Calculated properties

ordered Cd<sub>0.5</sub>Zn<sub>0.5</sub>S (P3m1, no. 156) was studied in GLLB-SC, where its hole effective mass m<sub>h</sub>* harmonically averaged over directions equals 0.492 m0.

Within PBE, ScPb<sub>2</sub>SbO<sub>6</sub> (Imm2, no. 44) is found to have a unit-cell parameter a of 5.778 angstrom, a unit cell dimension b of 8.187 angstrom, a c-axis lattice parameter of 5.889 angstrom, a ρ<sub>calc</sub> of 8.072 g/cm^3 and an avg. NN distance r<sub>NN</sub> of 2.097 angstrom.

Within SevenNet-l3i5 (machine-learned potential), Cr2HfCN2 (I4/mmm) (remark: not the ground state) is found to have a lowest Γ-point phonon frequency excluding acoustic modes (imaginary reported as negative) of 112.9 cm^-1.

Within MACE-MPA-0+D3(BJ) (machine-learned potential), hexagonal CdTe (ε = -1.5% along [0001], all other strain components zero) is found to have a strain energy of 1.615 meV per atom and an axial stress under uniaxial loading (tensile positive) of -0.990 GPa.

Within PBEsol, a two-dimensional structure of Y<sub>2</sub>Se<sub>3</sub> is found to have a calculated bandgap energy of 1.9 eV.

Within PBEsol, ordered Sn<sub>0.5</sub>Si<sub>0.5</sub>Se<sub>2</sub> (C2, no. 5) (-1.5% (010) biaxial strain) is found to have an atomic volume of 30 Å^3/atom.

Within SCAN, NbWMo (I4mm, no. 107) is found to have a N(E) within ~0.2 eV of E<sub>F</sub> of 0.410 states/eV per atom and an average Fermi velocity of 8.379 10⁵ m/s.

Within PBE+U, Nb2O5 (C2/m) is found to have an atomic volume of 18 Å^3/atom. When Nb2O5 (C2/c) is measured, the volume is 11.91 Å³/atom (diffraction).

Within PBEsol, ordered Hf<sub>0.75</sub>Zr<sub>0.25</sub>O<sub>2</sub> (Pmm2, no. 25) ((100) biaxial strain, ε<sub>∥</sub> = +2.25%, ε<sub>⊥</sub> = 0) is found to have a ⟨σ<sub>∥</sub>⟩ (tension positive) of 8.304 GPa.

Within PW91, Fe3GaB (Pm-3m) (spins alternating (111) planes) is found to have an atomic volume of 12 Å^3/atom.

Within r²SCAN, Ba<sub>4</sub>V<sub>2</sub>O<sub>7</sub> (P2<sub>1</sub>/c, no. 14) is found to have a net spin moment of 0.0 μB per atom.

Within PBE, BiSb (Fm-3m, no. 225) (remark: doubtful: it includes the strain energy of another functional's geometry) is found to have an energy difference ΔE with respect to the P2/m phase of 32.80 meV per atom.

SnCuPF (P4/mmm, no. 123) was studied in WC, where its stiffness matrix element C33 equals 329.9 GPa, its stiffness matrix element C44 equals 19.88 GPa, its Poisson's ratio (Hill) equals 0.290, its longitudinal acoustic velocity (polycrystalline average) equals 4.786 km s⁻¹, its polycrystalline transverse sound velocity equals 2.602 km s⁻¹ and its elastic-constant Debye temperature T<sub>D</sub> equals 336.8 K.

Within PBE+D3(BJ), trigonal Te (P3<sub>1</sub>21, no. 152) (+1% (10-10) biaxial strain) (remark: without LO-TO splitting) is found to have a maximum zone-center phonon frequency (no LO-TO splitting) of 126 cm^-1. Experimentally, unstrained Te (P3221) has a highest zone-centre phonon of 141 cm⁻¹ (Raman at room temperature).

Within LDA, PbSnHf<sub>2</sub>O<sub>6</sub> (P4/mmm, no. 123) is found to have an atomic volume of 14 Å^3/atom.

Hg<sub>2</sub>ZnTe<sub>3</sub> (I-4m2, no. 119) was studied in PBE0, where its calculated lowest direct bandgap equals 0.936 eV.

ordered Ta<sub>0.5</sub>Nb<sub>0.5</sub>N (P-6m2, no. 187) (P-6m2 site ordering, fraction of unlike pairs = 25%) was studied in WC (remark: doubtful: it includes the strain energy of another functional's geometry), where its ΔE<sub>f</sub> equals -1.3 eV/atom.

A two-dimensional structure of WMoS<sub>3</sub>Se was studied in PBEsol, where its calculated bandgap energy equals 1.8 eV.

Within PBEsol, MnCoNi2 (Pmmm) (+0.5% uniaxial strain along [001]) is found to have a unit-cell parameter a of 2.463 angstrom, a unit cell dimension b of 3.495 angstrom, a c-axis lattice parameter of 4.965 angstrom, a ρ<sub>calc</sub> of 8.986 g/cm^3, an avg. NN distance r<sub>NN</sub> of 2.445 angstrom and a d<sub>min</sub>(Co–first shell) of 2.458 angstrom.

Pt<sub>2</sub>NiAg<sub>2</sub>Cu<sub>7</sub> (Pmm2, no. 25) (-1% (001) biaxial strain) was studied in EAM (force field), where its atomic volume equals 13 Å^3/atom.

Within PBE+D3(BJ), InGaS2 (R3m) is found to have a lowest Γ-point phonon frequency excluding acoustic modes (imaginary reported as negative) of 55.37 cm^-1.

MnTi2PbO6 (R3) was studied in LDA (remark: doubtful), where its hole effective mass m<sub>h</sub>* harmonically averaged over directions equals 3.836 m0.

MgGaAlO<sub>4</sub> (Imma, no. 74) (ε_[100] = -0.8%, uniaxial) was studied in PBEsol, where its longest center-to-vertex distance in the Al coordination polyhedron equals 1.932 angstrom and its average strain perpendicular to the loading direction equals 0.223 %.

Within PBE, ordered Ge<sub>0.9</sub>Si<sub>0.1</sub> (Imm2, no. 44) is found to have a ΔE<sub>f</sub> of 0.0 eV/atom.

CaLuB<sub>6</sub>C<sub>6</sub> (R3m, no. 160) was studied in PBE+D3 (remark: doubtful: it includes the strain energy of another functional's geometry), where its ΔE<sub>f</sub> equals -0.1 eV/atom.

PbFCl-type BaFI was studied in PBEsol (remark: without LO-TO splitting), where its maximum zone-center phonon frequency (no LO-TO splitting) equals 244 cm^-1.

Within r²SCAN+D3(BJ), LiBaBi (P-62m, no. 189) (ε_[0001] = +2%, uniaxial) is found to have a calculated bandgap energy of 1.0 eV.

ScGaN2 (R-3m) was studied in PBE, where its static dielectric constant equals 255.

Na5Cl4Br (R-3m) (-1.2% biaxial strain in the (0001) plane) was studied in PBEsol, where its strain along the (0001) plane normal equals 1.056 %.

Within PBEsol, tetragonal LiInO<sub>2</sub> (+3.6% (001) biaxial strain) is found to have a lowest Γ-point phonon frequency excluding acoustic modes (imaginary reported as negative) of 134.7 cm^-1, an ε<sub>∞</sub> (isotropic average) of 4.577, a zero-frequency electronic refractive index (directional average) of 2.139 and a n<sub>e</sub> − n<sub>o</sub> of -0.045.

clinoenstatite (MgSiO3) (P21/c) (-0.8% biaxial strain in the (010) plane) was studied in r²SCAN, where its unit-cell parameter a equals 9.300 angstrom, its unit cell dimension b equals 8.864 angstrom, its c-axis lattice parameter equals 5.124 angstrom, its ρ<sub>calc</sub> equals 3.244 g/cm^3, its avg. NN distance r<sub>NN</sub> equals 1.689 angstrom and its d<sub>min</sub>(O–first shell) equals 1.588 angstrom. Experiment gives MgSiO3 (P21/c) a = 9.607, b = 8.815, c = 5.169 Å (299 K, X-ray powder diffraction, on the paper's own axes). Experiment gives unstrained MgSiO3 (clinoenstatite, P21/c) a density of 3.19 g/cm³ (theoretical density).

Within HSE06@PBE, ferroelectric LiNbO<sub>3</sub> (-1.2% (11-20) biaxial strain) is found to have a calculated bandgap energy of 5.4 eV. In experiments on unstrained LiNbO3 (R3c), the optical gap is 3.8 eV (optical absorption).